Computed values

Q: What does PBEsol give for RbLiZnTe2 (space group I-4m2) (on the lattice of KLiZnTe2)?
A: The m_e* is 0.17 m_0.

Task: estimate the SOGGA result for Zr4FeN2 (space group Cmcm) (spins alternating (001) planes) (remark: doubtful: it includes the strain energy of another functional's geometry).
Answer: E − E_FM (reference started ferromagnetic) 0.57 meV per Fe atom

Q: What does OFR2 give for ZrGe5As8 (space group I-4) (remark: doubtful: it includes the strain energy of another functional's geometry)?
A: The formation energy is 0.04 eV/atom.

Measurements on V3S (I-42m) find a volume of 12.86 Å³/atom (diffraction).
Q: What does r2SCAN+D3(BJ)-ATM give for alpha-V3S?
A: The V/N is 12.3 A^3/atom.